Calculated properties

Crystal, Space group, Case, Method, Result, expt.
LuVO4, C2/c, "iron-for-vanadium substitution, on 1 of 4 sublattice sites", PBE0, calculated maximum bandgap in the neighbourhood of the Fermi energy 2.908 eV; calculated electronic gap between occupied and empty levels 2.908 eV; net magnetic moment of the simulation cell (spin only) 3 Bohr magnetons; maximum atom-resolved spin moment 2.452 Bohr magnetons, "LuVO4 (I41/amd): optical gap 3.76 eV (at an unstated temperature, by optical absorption, on a single crystal)"
SrCaCu2P2, P-3m1, -, GGA-PBEsol, mean atomic volume 18.9 Å3/atom, -
Mg3Sn2ZnO6, Pm, "neutral oxygen vacancy (next to 4 Mg), 24-atom host supercell", r2SCAN+D3(BJ), mean outward NN displacement Δr around the defect 0.065 Å; max. displacement of host atoms 0.160 Å, -
Ga3Al2BAs6, Cm, -, GGA-PBEsol, formation enthalpy -0.21 eV/atom, -
BC8 Si, -, "lead at a substitutional site, on 1 of 64 sublattice sites", r²SCAN, lattice parameter a 6.672 Å; avg. dopant–NN distance (4 neighbors) 2.640 Å; per-atom volume change ΔV/V0 1.110 %, -
HfNbNiSi2, C2/m, "(010)-oriented surface, 5.7-Å-thick slab", GGA-PBEsol, DOS within ~0.2 eV of EF 0.863 states/eV per atom, -
Ti5Ge2Bi, Fmmm, "As substituting for Ge, 1 in 8", GGA-PBEsol, substitution energy -0.71 eV, -
Y6Ge2BiTe3, C2/m, "neutral Y vacancy (next to 3 Ge and 3 Te), 36-atom cell, from the pure elements", r²SCAN, defect formation enthalpy ΔHf 4.13 eV, -